First-principles data

DFT (r2SCAN) gives Si3GeSn2 [Imm2, #44] (-1% biaxial strain parallel to (001)) an atomic volume of 24.7 A^3/atom. DFT-PBE gives KBiO2 [R-3m, #166] an atomic volume of 17.9 A^3/atom. Experimentally, KBiO2 (C2/c) has a volume of 18.92 Å³/atom (diffraction). DFT-PBE gives BaPO3 [P21/c, #14] an atomic volume of 17.9 A^3/atom. PBE+D3(BJ) gives Bi2SbTe3 [P3m1, #156] an atomic volume of 32.9 A^3/atom. PET-OMat-S (machine-learned potential) gives Li2La2Ti3O10 [I4/mmm, #139] (+1% biaxial strain parallel to (110)) an atomic volume of 12.0 A^3/atom. DFT-PBE predicts that Ti2CuAl [Cmmm, #65] has an atomic volume of 15.4 A^3/atom. EAM (force field) gives Ta3Mo2 [Fmmm, #69] an atomic volume of 16.9 A^3/atom. DFT-PBE predicts that β-Ge3N4 [P63/m, #176] has an atomic volume of 12.7 A^3/atom. DFT-PBEsol predicts that α-quartz SiO2 [P3121, #152] has an atomic volume of 12.9 A^3/atom. When it is measured, the volume is 12.57 Å³/atom (diffraction). PET-OMat-S (machine-learned potential) gives TaNb2CO2 [Cm, #8] (under uniaxial strain of +1.5% in the [010] direction) an atomic volume of 11.5 A^3/atom. rev-vdW-DF2 predicts that GeSn2C2 [Imm2] (at 1 GPa) has an atomic volume of 17.3 A^3/atom. DFT (LDA) gives HfZr2TiO8 [Pmm2, #25] (under 2.5 GPa pressure) an atomic volume of 10.2 A^3/atom. DFT-PBEsol predicts that CsInNb2O7 [P4/mmm] has an atomic volume of 15.0 A^3/atom. PET-OMAD-S (machine-learned potential) predicts that Zr4CdAlC2 [P-6m2] (-0.75% biaxial strain in the (0001) plane) has an atomic volume of 17.2 A^3/atom. SevenNet-l3i5 (machine-learned potential) predicts that FeCoSi2 [P21, #4] has an atomic volume of 10.9 A^3/atom. DFT-PBEsol gives Fe5B2P [I4/mcm, #140] (+4.5% biaxial strain parallel to (001)) an atomic volume of 9.6 A^3/atom. In the lab, unstrained Fe5B2P (I4/mcm) shows a volume of 9.70 Å³/atom (diffraction). DFT-PBEsol gives HfTi3O8 [P-4m2, #115] (+1% biaxial strain parallel to (100)) an atomic volume of 12.1 A^3/atom. PET-MAD-S 1.6 (machine-learned potential) gives Cs2SnI6 double perovskite an atomic volume of 44.9 A^3/atom. Experimentally, Cs2SnI6 (Fm-3m) has a volume of 43.67 Å³/atom (293 K, diffraction). DFT-PBEsol gives MgInAlO4 [R3m, #160] (-0.8% biaxial strain parallel to (0001)) an atomic volume of 11.1 A^3/atom. PET-OMat-S (machine-learned potential) gives CeIr2Ga2 [I4/mmm] an atomic volume of 18.5 A^3/atom. DFT (LDA) gives PdNiSn2 [P21/m, #11] an atomic volume of 17.2 A^3/atom. DFT-PBEsol predicts that NbNiGe2Si2 [C2, #5] has an atomic volume of 14.5 A^3/atom. rSCAN predicts that In2CN [R-3m, #166] has an atomic volume of 13.2 A^3/atom. DFT (LDA) gives AlTaO4 [P-4m2, #115] an atomic volume of 9.5 A^3/atom. Experimentally, AlTaO4 (C2/m) has a volume of 11.73 Å³/atom (diffraction).